Formula  Symmetry  Functional  Theoretical E<sub>g</sub> (direct) [eV]  expt.
InGaN2  P3m1  HSE06@PBE  1.151  In0.5Ga0.5N (alloy, wurtzite, P63mc): band gap = 1.75 eV (film, 295 K, optical absorption)